Computed values

Calculations on chalcopyrite ZnSnAs2 [I-42d] (temperature: 300, bands: hse06, carriers: electrons, doping: 19) with AMSET without the carriers' screening of phonons (r²SCAN's bands fitted to HSE06's, with spin-orbit coupling) yield an AMSET thermopower at n = 10¹⁹ cm⁻³ and T = 300 K of -45 μV K⁻¹, a peak n-type thermoelectric power factor S²σ at 300 K from AMSET of 11.1 μW/(cm K²), a peak n-type thermoelectric power factor S²σ at 300 K along the most favorable axis, from AMSET of 11.4 μW/(cm K²), a ratio of the maximum n-type power factor along the best axis to the worst-axis power factor at the same carrier concentration (AMSET, 300 K) of 1.1 and a zT_max (n-type, 300 K, assumed κ_lat) of 0.28.

With r²SCAN+rVV10, from the Fermi surface, we obtain for Ba5SbI4 [I4/m, tetragonal] a ⟨ωp⟩ of 3.55 eV.

Calculations on Zn2VN3 [Cmc21] with r²SCAN+rVV10 yield an E_form of -0.6 eV atom⁻¹.

Calculations on LiRhS2 [R-3m, rhombohedral] with r²SCAN yield a total magnetic moment per atom of 0.0 μB per atom.

With r²SCAN, we obtain for NbV2C2 [R-3m, rhombohedral] a r2SCAN resistivity of a square wire of width 8 nm at 300 K, including any spin-orbit correction of 30.3 μΩ cm, an electron Drude lifetime τD at T = 300 K from r2SCAN, with spin–orbit correction if any of 12.6 fs, an electrical resistivity due to phonon scattering at 77 K in the Ziman approximation, using r2SCAN with any correction for spin-orbit interaction of 1.13 μΩ cm, a ħω_p (r2SCAN, incl. any SOC correction) of 4.76 eV, a r2SCAN phonon-limited temperature coefficient of resistivity α at 300 K with any correction for spin-orbit coupling of 0.467 % per K and a ρ_max/ρ_min over directions (r2SCAN, SOC-corrected where applicable) of 1.09.

With MPB, on r²SCAN+rVV10 with the gap of HSE06, we obtain for CaSb2Te4 [R-3m, rhombohedral] (gap: HSE06, wavelength: 1550, height: 155) a min. pitch of two adjacent waveguides operating at 1550 nm of 785 nm.

With r²SCAN, we obtain for Ni6GeSi [P4/mmm] a ρph(300 K) along the most conductive axis of 37.30 μΩ cm.

Calculations on In3TeSe3 [C2/m, monoclinic] with HSE yield a computed Eg (direct) of 1.05 eV.

Calculations on Ru5Ir [P-62m, hexagonal] with r²SCAN+rVV10 yield a bulk modulus K of 358 GPa.

Calculations on zinc-blende BP [F-43m, cubic] with r²SCAN, Reuss's bound at 300 K yield a BR (300 K, r2SCAN) of 164.5 GPa. In the lab, BP (F-43m) shows a bulk modulus of 173 GPa.

With r²SCAN+U, we obtain for TiVO4 [Cmmm] a bulk modulus K of 250 GPa.

With r²SCAN, we obtain for Tb2Pt3Al5 [Cmc21, orthorhombic] a shear modulus G of 49 GPa and a Young's modulus (Y) of 130 GPa.

Calculations on Pb2HfZrO6 [Cm, monoclinic] with r²SCAN yield a volume of 14 Å³ per atom.

With r²SCAN's bands with HSE06's correction to the gap (with spin-orbit coupling), we obtain for Bi3W2SbO12 [P1, triclinic] (temperature: 900, doping: 19) a computed signed energy gap Eg including SOC (negative for overlapping bands) of 2.71 eV.

Calculations on Hg2ZnTe3 [Imm2, orthorhombic] (temperature: 300) with r²SCAN+rVV10 yield a κL along c at 300 K (r2SCAN-BTE) of 0.78 W/mK.

Calculations on ordered Sn0.5Ge0.5O2 [Cmmm, orthorhombic] with strained cells' levels (r²SCAN, without spin-orbit coupling) yield an electron deformation potential of 11.8 eV.

Calculations on ScTi2Pb [Cmcm] with r²SCAN yield a bulk modulus K of 83 GPa.

With r²SCAN, we obtain for a (20-1)-oriented Sr3Ge2N2 surface [P21/m, monoclinic] a surface energy σ of 0.7 J/m^2.

With r²SCAN, we obtain for ordered Sr0.25Ca0.75O [Cmmm, orthorhombic] a volume of 15 Å³ per atom.

Calculations on Ca4Ir2O9 [C2/m] with r²SCAN yield a volume of 13 Å³ per atom.

Calculations on Sn2MoO5 [P21/c] with HSE06, with r²SCAN's spin-orbit correction yield a computed photodiode band gap of 2.19 eV.

With HSE, we obtain for NaCuZrSe3 [Pnma] a computed E_gap of 1.0 eV. In experiments on NaCuZrSe3 (Pnma), the optical gap is 1.0 eV (at an unstated temperature, by diffuse reflectance, on a powder).

Calculations on MgHg3Te4 [P-43m] with r²SCAN+rVV10 yield an E_form of -0.4 eV atom⁻¹.

With r²SCAN, we obtain for hexagonal Pd2As a total magnetic moment per atom of 0.0 μB per atom.